DFT results

Within SevenNet-0 (machine-learned potential), TiPtGe (space group P-6m2, hexagonal) is found to have a formation energy per atom of -0.78 eV/atom.

indium antimonide (space group P4/nmm, tetragonal) was studied in vdW-DF3-opt1, where its lowest optical phonon frequency at Γ (imaginary shown as negative) equals 50.10 cm-1.

Measurements on unstrained SiC (P3m1) find a volume of 10.34 Å³/atom (diffraction). Within Tersoff (force field), 21R-silicon carbide (+2.4% [1-100] uniaxial strain) is found to have an average volume per atom of 10.5 Å³/atom.

TaPd2 (space group Cmcm) was studied in HISS+SOC (remark: doubtful), where its density of states within about 0.2 eV of the Fermi energy equals 0.299 states/eV per atom.

Within PET-OMAD-S (machine-learned potential), HfIrAuIn (space group F-43m, cubic) is found to have an average volume per atom of 17.7 Å³/atom.

Within DFT-r2SCAN, Ag4AuSn (space group C2) is found to have a formation energy per atom of -0.02 eV/atom.

Within HSE06+D3, Hf2SnSe6 (space group P-3m1) (+1% biaxial strain in the (0001) plane) is found to have a theoretical minimum direct band gap of 1.866 eV, an elastic strain energy of 2.130 meV/atom and an average in-plane normal stress (+ tensile, − compressive) of 1.344 GPa.

Sc3AlN4 (space group Pm-3m, cubic) (at a pressure of 15 GPa) was studied in QSGW, where its theoretical minimum direct band gap equals 1.359 eV.

Na5H3F2 (space group C2/m) was studied in DFT-PBEsol, where its lowest optical phonon frequency at Γ (imaginary shown as negative) equals 124.5 cm-1.

CuAgZnGeS4 (space group I-4, tetragonal) was studied in DFT-PBEsol, where its incompressibility equals 78 GPa.

Within DFT-PBEsol, SrHN (space group I4mm) (remark: without LO-TO splitting) is found to have a highest phonon wavenumber at q = 0 (without LO–TO splitting) of 3229 cm-1.

Within SCAN+rVV10, Ta3Mo (space group P4/nmm, tetragonal) is found to have a density of states within about 0.2 eV of the Fermi energy of 1.085 states/eV per atom.

As measured, BaTa2O6 (hexagonal, P6/mmm) has a density of 7.65 g/cm³ (experimental density). Within DFT-r2SCAN, barium metatantalate (space group P-31m, trigonal) is found to have an a-axis lattice constant of 5.361 Å, a lattice constant c of 5.674 Å, a density of 6.998 g/cm^3 and a mean nearest-neighbour distance of 2.074 Å.

yttrium dicarbide (space group Cmmm, orthorhombic) was studied in DFT-r2SCAN (remark: doubtful: the cells may differ in a second way, such as a distortion that only some of them made, so their differences needn't come from the stated change), where its density of states within about 0.4 eV of the Fermi energy equals 0.298 states/eV per atom and its highest Γ-point phonon frequency of the simulation cell equals 968.1 cm-1.

Within GFN1-xTB (tight binding), Ga4AlP4As (space group Imm2, orthorhombic) ((010) in-plane biaxial strain of +0.8%) is found to have an average volume per atom of 22.7 Å³/atom.

YIrP (space group P-62m, hexagonal) was studied in DFT-PBEsol, where its lowest optical phonon frequency at Γ (imaginary shown as negative) equals 57.58 cm-1, its ρab (phonon-limited, 300 K) equals 367.7 uOhm cm, its electron-phonon mass enhancement parameter λ equals 0.786 and its electron mean free path λ (300 K) equals 2.343 nm.